Simulation summary

Zr3S2Se2Te2 (P-3m1) (-2% biaxial strain in the (0001) plane) was studied in r2SCAN+D3(BJ), where its lattice constant a equals 3.732 Å, its c equals 19.06 Å, its mass density equals 5.426 g/cc, its mean nearest-neighbour distance equals 2.665 Å, its minimum first-shell distance around S equals 2.535 Å and its first-shell S bond distance (max.) equals 2.535 Å. In the lab, unstrained CaAs (P-62m) shows a = 7.858, c = 5.921 Å (diffraction). Within DFT-r2SCAN, CaAs (P-62m) (-0.5% uniaxial strain along [0001]) is found to have a lattice constant a of 7.878 Å, a c of 5.896 Å, a mass density of 3.616 g/cc, a mean nearest-neighbour distance of 2.772 Å, a minimum first-shell distance around As of 2.499 Å and a first-shell As bond distance (max.) of 2.555 Å. Ta3W2 (I4/mmm) was studied in DFT-r2SCAN, where its lattice constant a equals 3.239 Å, its c equals 16.23 Å, its mass density equals 17.76 g/cc and its mean nearest-neighbour distance equals 2.779 Å. Within DFT-r2SCAN, BaNiSe2O8 (R-3) is found to have a lattice constant a of 4.998 Å, a c of 22.55 Å, a mass density of 4.922 g/cc and a mean nearest-neighbour distance of 1.798 Å. Sc6SeTe8 (P3m1) (+2% biaxial strain in the (0001) plane) was studied in r2SCAN+rVV10, where its lattice constant a equals 4.187 Å, its c equals 29.93 Å, its mass density equals 5.003 g/cc, its mean nearest-neighbour distance equals 2.867 Å, its minimum first-shell distance around Sc equals 2.668 Å and its first-shell Sc bond distance (max.) equals 3.071 Å. Within DFT-HSE06, Li2AgAsSeS3 (Cm) is found to have a lattice constant a of 8.141 Å, a unit-cell edge length b of 8.082 Å, a c of 6.638 Å, a mass density of 3.553 g/cc, a mean nearest-neighbour distance of 2.303 Å and a β (conventional cell) of 127.3 degrees. As measured, unstrained Ag2Al (Mg type (hP2), P63/mmc) has a density of 8.12 g/cm³. Within DFT-r2SCAN, Ag2Al (Pmmn) (-1% biaxial strain in the (001) plane) is found to have a lattice constant a of 2.938 Å, a unit-cell edge length b of 3.921 Å, a c of 8.594 Å, a mass density of 8.141 g/cc, a mean nearest-neighbour distance of 2.770 Å and a minimum first-shell distance around Al of 2.752 Å. ordered HfSe0.25S0.75Te (Cm) was studied in r2SCAN+D3(BJ), where its lattice constant a equals 13.11 Å, its unit-cell edge length b equals 7.573 Å, its c equals 8.821 Å, its mass density equals 7.163 g/cc, its mean nearest-neighbour distance equals 2.656 Å and its β (conventional cell) equals 132.2 degrees. CuPbF6 (R-3) was studied in DFT-r2SCAN, where its lattice constant a equals 5.189 Å, its c equals 14.28 Å, its mass density equals 5.757 g/cc and its mean nearest-neighbour distance equals 1.985 Å. Within r2SCAN+D3(BJ), Hf2Sn3Se10 (C2/m) (-1.5% biaxial strain in the (001) plane) is found to have a lattice constant a of 13.82 Å, a unit-cell edge length b of 3.730 Å, a c of 14.89 Å, a mass density of 6.507 g/cc, a mean nearest-neighbour distance of 2.668 Å and a minimum first-shell distance around Se of 2.651 Å. Within DFT-r2SCAN, Ta3CrAl2C2 (P3m1) is found to have a lattice constant a of 3.036 Å, a c of 13.52 Å, a mass density of 10.35 g/cc, a mean nearest-neighbour distance of 2.270 Å, a minimum first-shell distance around Cr of 1.991 Å and a first-shell Cr bond distance (max.) of 1.991 Å. Within DFT-PBEsol, a sheet of AgP2BiSe6 is found to have a lattice constant a of 6.592 Å, a mean nearest-neighbour distance of 2.326 Å and a distance between the outermost atomic planes of 3.518 Å. Within DFT-r2SCAN, Sn6GeSi5 (P3m1) is found to have a lattice constant a of 4.238 Å, a c of 21.13 Å, a mass density of 4.676 g/cc, a mean nearest-neighbour distance of 2.542 Å, a minimum first-shell distance around Si of 2.376 Å and a first-shell Si bond distance (max.) of 2.616 Å. As measured, C4H5N3O5 (P-1) has a = 6.302, b = 6.923, c = 8.233 Å (single crystal, 170 K, single-crystal X-ray diffraction, on the paper's own axes). Within r2SCAN+D3(BJ), C4H5N3O5 (P-1) (-1.2% biaxial strain in the (001) plane) is found to have a lattice constant a of 6.099 Å, a unit-cell edge length b of 6.759 Å, a c of 8.266 Å, a mass density of 1.844 g/cc, a mean nearest-neighbour distance of 1.137 Å and a minimum first-shell distance around N of 1.031 Å. Within DFT-r2SCAN, Co3PtPd (R3m) (no spin) is found to have a lattice constant a of 2.621 Å, a c of 30.97 Å, a mass density of 12.94 g/cc and a mean nearest-neighbour distance of 2.499 Å. In the lab, Ti (P63/mmc) shows a = 2.95, c = 4.71 Å (hcp) and a density of 4.5 g/cm³ (298 K). Within DFT-r2SCAN, α-Ti (P63/mmc) is found to have a lattice constant a of 2.936 Å, a c of 4.637 Å, a mass density of 4.592 g/cc and a mean nearest-neighbour distance of 2.872 Å. Within DFT-r2SCAN, Sc2Cr2CSi2 (C2/m) (at 4 GPa) is found to have a lattice constant a of 10.22 Å, a unit-cell edge length b of 3.464 Å, a c of 6.643 Å, a mass density of 4.482 g/cc, a mean nearest-neighbour distance of 2.144 Å and a minimum first-shell distance around Cr of 1.867 Å. Within rev-vdW-DF2, GaSb5 (C2/c) (at 6 GPa) is found to have a lattice constant a of 9.816 Å, a unit-cell edge length b of 11.55 Å, a c of 6.089 Å, a mass density of 7.564 g/cc, a mean nearest-neighbour distance of 2.886 Å and a mean radius of the first coordination shell around the antimony site of 3.346 Å. Within DFT-r2SCAN, Nb2MoO8 (C2/m) is found to have a lattice constant a of 20.67 Å, a unit-cell edge length b of 3.795 Å, a c of 3.876 Å, a mass density of 4.476 g/cc, a mean nearest-neighbour distance of 1.882 Å and a β (conventional cell) of 90.31 degrees. Measurements on HfO2 (phase not stated) find a density of 10.2 g/cm³. orthorhombic-II HfO2 was studied in DFT-r2SCAN, where its lattice constant a equals 5.518 Å, its unit-cell edge length b equals 3.300 Å, its c equals 6.438 Å, its mass density equals 11.93 g/cc, its mean nearest-neighbour distance equals 2.128 Å and its minimum first-shell distance around Hf equals 2.119 Å. In the lab, NbI5 (P-1) shows a = 7.591, b = 10.322, c = 6.977 Å (X-ray diffraction, on the paper's own axes). In the lab, NbI5 (monoclinic, P21/c) shows a density of 5.32 g/cm³ (298 K). Within r2SCAN+D3(BJ), NbI5 (P-1) is found to have a lattice constant a of 7.061 Å, a unit-cell edge length b of 7.653 Å, a c of 10.39 Å, a mass density of 5.167 g/cc, a mean nearest-neighbour distance of 2.721 Å and a minimum first-shell distance around Nb of 2.649 Å. ReMoPAs3 (Cm) was studied in DFT-PBEsol, where its lattice constant a equals 8.832 Å, its unit-cell edge length b equals 3.265 Å, its c equals 7.589 Å, its mass density equals 9.401 g/cc, its mean nearest-neighbour distance equals 2.454 Å and its β (conventional cell) equals 119.7 degrees. Rb2MnBr4 (Fmmm) (+1% uniaxial strain along [001]) was studied in DFT-r2SCAN, where its lattice constant a equals 7.518 Å, its unit-cell edge length b equals 7.523 Å, its c equals 17.16 Å, its mass density equals 3.733 g/cc, its mean nearest-neighbour distance equals 2.901 Å and its minimum first-shell distance around Br equals 2.659 Å. NpGa3 (P4/mmm) (+1.5% uniaxial strain along [110]) was studied in DFT-PBEsol (remark: not the ground state), where its lattice constant a equals 4.209 Å, its c equals 4.195 Å, its mass density equals 9.971 g/cc, its mean nearest-neighbour distance equals 2.951 Å, its minimum first-shell distance around Np equals 2.951 Å and its first-shell Np bond distance (max.) equals 3.001 Å. Within PBE+U, Eu2LuTaO6 (Fm-3m) is found to have a lattice constant a of 8.307 Å. Ta4Au (Fmmm) was studied in DFT-r2SCAN, where its lattice constant a equals 3.446 Å, its unit-cell edge length b equals 4.569 Å, its c equals 22.72 Å, its mass density equals 17.10 g/cc, its mean nearest-neighbour distance equals 2.833 Å and its minimum first-shell distance around Au equals 2.855 Å. NiPtAu2Ag4 (Pm) (+3% biaxial strain in the (001) plane) was studied in DFT-r2SCAN, where its lattice constant a equals 5.009 Å, its unit-cell edge length b equals 2.944 Å, its c equals 9.234 Å, its mass density equals 13.41 g/cc, its mean nearest-neighbour distance equals 2.771 Å and its minimum first-shell distance around Au equals 2.708 Å. Within DFT-r2SCAN, Co3Rh2PtNi2 (Cm) is found to have a lattice constant a of 16.90 Å, a unit-cell edge length b of 2.652 Å, a c of 4.398 Å, a mass density of 11.72 g/cc, a mean nearest-neighbour distance of 2.508 Å and a β (conventional cell) of 92.01 degrees. Experiment gives VPt3 (Pm-3m) a = 3.87 Å (diffraction). VPt3 (Pm-3m) was studied in DFT-PBEsol, where its lattice constant a equals 3.868 Å, its mass density equals 18.25 g/cc, its mean nearest-neighbour distance equals 2.735 Å, its minimum first-shell distance around V equals 2.735 Å and its first-shell V bond distance (max.) equals 2.735 Å. Within DFT-r2SCAN, V6WFe (Amm2) (+1% biaxial strain in the (001) plane) is found to have a lattice constant a of 4.260 Å, a unit-cell edge length b of 6.029 Å, a c of 8.220 Å, a mass density of 8.579 g/cc, a mean nearest-neighbour distance of 2.528 Å and a minimum first-shell distance around V of 2.516 Å. Within DFT-r2SCAN, AlGeTaO6 (P42nm) is found to have a lattice constant a of 4.521 Å, a c of 8.792 Å, a mass density of 6.958 g/cc and a mean nearest-neighbour distance of 1.905 Å. Ti6PdSn (P3) was studied in DFT-r2SCAN, where its lattice constant a equals 7.269 Å, its c equals 8.866 Å, its mass density equals 6.290 g/cc and its mean nearest-neighbour distance equals 2.619 Å.